{"compound": "wurtzite boron phosphide", "method": "GW (G0W0 from r2SCAN)", "calculated minimum direct energy gap [eV]": 3.745, "lab value": "BP (F-43m): smallest direct gap 4.25 eV (film, photo- and electroreflectance)"}
{"compound": "Sb4S5", "space_group": "P21, no. 4", "method": "N12-SX", "calculated minimum direct energy gap [eV]": 2.263}
{"compound": "zinc-blende aluminum phosphide", "space_group": "F-43m, no. 216", "system": "under biaxial strain of +3% in the (111) plane", "method": "HSE06 hybrid DFT", "calculated minimum direct energy gap [eV]": 3.444, "lab value": "unstrained AlP (F-43m): smallest direct gap 3.62 eV"}
{"compound": "Y3Sc2InN6", "space_group": "P4/mmm, no. 123", "method": "r2SCAN meta-GGA", "calculated minimum direct energy gap [eV]": 0.645}